| compound | symmetry | system | theory | remark | calculated energy band gap [eV] | experiment |
|---|---|---|---|---|---|---|
| chalcopyrite MgSiAs2 | I-42d | +1.8% shear strain between [001] and [100] | hybrid DFT (HSE06) | - | 1.8 | unstrained MgSiAs2 (I-42d): optical gap 1.83 eV (at an unstated temperature) |
| Ru3HgSiGe | I4/mmm | - | hybrid DFT (HSE06) | - | 0.0 | - |
| Ag1 Ba2 Si1 | R3m | - | MS-B86bl | - | 0.0 | - |
| Ag2TlPO4 | I-42m | on the lattice of Na2TlPO4 | hybrid DFT (HSE06) | - | 3.3 | - |
| Ag1 H6 Rh1 Zn1 | F-43m | - | sX-LDA | - | 2.4 | - |
| As2 La3 Se1 | Immm | - | HISS | - | 0.0 | - |
| C3 Ge1 Si4 | Pmm2 | (001) plane strained biaxially by -1% | DFT (r2SCAN) | - | 0.0 | - |
| Ba1 Ga3 In1 | I4mm | - | hybrid DFT (HSE06) | - | 0.0 | - |
| IrNiSi | P42/mmc | - | PBEsol+DMFT | - | 0.0 | - |
| Mo3 S5 Te3 Ti1 | P3m1 | - | HSE06+D3(BJ) | - | 0.0 | - |
| I4 In2 Sr1 | C2/m | (010) plane strained biaxially by -2.4% | hybrid DFT (HSE06) | - | 2.7 | - |
| Al2 B1 Ga1 N4 | I-4 | pressurized to 8 GPa | hybrid DFT (HSE06) | - | 4.4 | - |
| K3 Pb1 Se3 | C2/m | - | DFT (r2SCAN) | - | 0.9 | - |
| Hg6 S1 Se4 Te1 | Cm | - | vdW-DF2 | - | 0.0 | - |
| Co1 Ir5 | P4/mmm | - | PBEsol+SOC | - | 0.0 | - |
| S | Cmme | - | rVV10 | doubtful: it relaxed to a cell whose proportions differ from the given one's by over 8% | 0.6 | S (Fddd): band gap 2.5 eV |